{"compound": "rutile WO2", "space_group": "P42/mnm", "method": "DFT-r2SCAN", "volume [Å³ per atom]": 11, "experiment": "WO2 (P21/c): volume 11.09 Å³/atom (diffraction)"}
{"compound": "Cd₄S₂SeTe", "space_group": "No. 6", "system": "at 1.5 GPa", "method": "Stillinger-Weber (force field)", "volume [Å³ per atom]": 27}
{"compound": "Sr2TiMoO6", "space_group": "I4/m", "method": "DFT (LDA)", "volume [Å³ per atom]": 12}
{"compound": "thallium bismuth sulfide", "space_group": "No. 166", "method": "SevenNet-l3i5 (machine-learned potential)", "volume [Å³ per atom]": 28, "experiment": "volume 26.59 Å³/atom (295 K, diffraction)"}
{"compound": "ZrSi₂O₆", "space_group": "No. 21", "method": "DFT-PBE", "volume [Å³ per atom]": 17}
{"compound": "rock-salt HfN", "space_group": "Fm-3m", "method": "DFT-PBEsol", "volume [Å³ per atom]": 11, "experiment": "volume 11.53 Å³/atom (diffraction)"}
{"compound": "CsZrCl3", "space_group": "P63/mmc", "method": "DFT-PBE", "volume [Å³ per atom]": 30}
{"compound": "niobium tungsten molybdenum sulfide (NbWMo₂S₈)", "space_group": "No. 156", "method": "GFN1-xTB (tight binding)", "volume [Å³ per atom]": 17}